HfZrO4 (space group Cmmm)
functional: PBE0@PBE
calculated VBM–CBM gap: 6.37 eV

MgGa2GeN4 (space group I-4), (001)-plane biaxial strain: +0.75%
functional: DFT-PBEsol
lowest zone-center optical phonon frequency (negative if imaginary): 200.2 cm⁻¹

Rb2Na2PBr (space group P4mm)
functional: DFT-PBE
E_f: -0.75 eV atom⁻¹

GeCO4 (space group Cc)
functional: RPBE
E_f: -1.02 eV atom⁻¹

CdZn3S4 (space group P3m1), -1% biaxial strain in the (0001) plane
functional: TPSS
calculated VBM–CBM gap: 1.80 eV
measured: Cd0.25Zn0.75S (alloy, P63mc): band gap 3.2 eV (film, optical absorption)

Cu6FeGeS8 (space group F-43m), at 10 GPa
functional: DFT (LDA)
calculated VBM–CBM gap: 0.00 eV

zirconium titanium silicide (ZrTiSi2) (space group Pmc2_1), under uniaxial strain of +1% in the [001] direction
functional: DFT (LDA)
calculated VBM–CBM gap: 0.00 eV

MoS3, sheet
functional: DFT-PBE
remark: doubtful: the cells may differ in a second way, such as a distortion that only some of them made, so their differences needn't come from the stated change
conduction band minimum below the vacuum level: 5.40 eV

NaLaTi2O6 (space group P4/mmm)
functional: PW91
volume per atom: 12.0 Å^3/atom

HgPNI2 (space group Amm2), at 1 GPa
functional: rev-vdW-DF2
maximum distance from I to its first-shell neighbors: 3.014 Å
volume change: -7.584 %

lutetium indium gallium oxide (Lu2InGaO6) (space group R3)
functional: DFT-PBEsol
shear modulus (VRH average): 68.57 GPa
Young's modulus E in the Hill approximation: 181.4 GPa
elastic stiffness c11: 292.6 GPa
elastic stiffness c12: 145.5 GPa
elastic stiffness c13: 115.7 GPa

Nd2PdO4 (space group I4/mmm)
functional: AM05+U
total magnetic moment per atom: 0.85 μB/atom

Pb3ZrTi2O9 (space group Pmm2), +3% biaxial strain in the (010) plane, other dimensions held
functional: DFT (LDA)
remark: doubtful
m_e*: 1.09 m_e

HfWTi2Si4 (space group Pm)
functional: DFT-PBE
mean density of states in a window of roughly ±0.2 eV centred on E_F: 0.541 states/eV per atom

VSnS4 (space group P-3m1)
functional: PBE+D3(BJ)
lattice parameter along the a axis: 3.473 Å
unit cell dimension c: 11.26 Å
theoretical density: 4.204 g cm⁻³
average nearest-neighbor distance: 2.470 Å
smallest first-neighbour distance of sulfur: 2.408 Å
maximum distance from S to its first-shell neighbors: 2.532 Å

K2NiF4-type Ca2SiO4 (space group I4/mmm), +2% (110) biaxial strain, out-of-plane dimension fixed
functional: DFT-PBEsol
m_e*: 0.63 m_e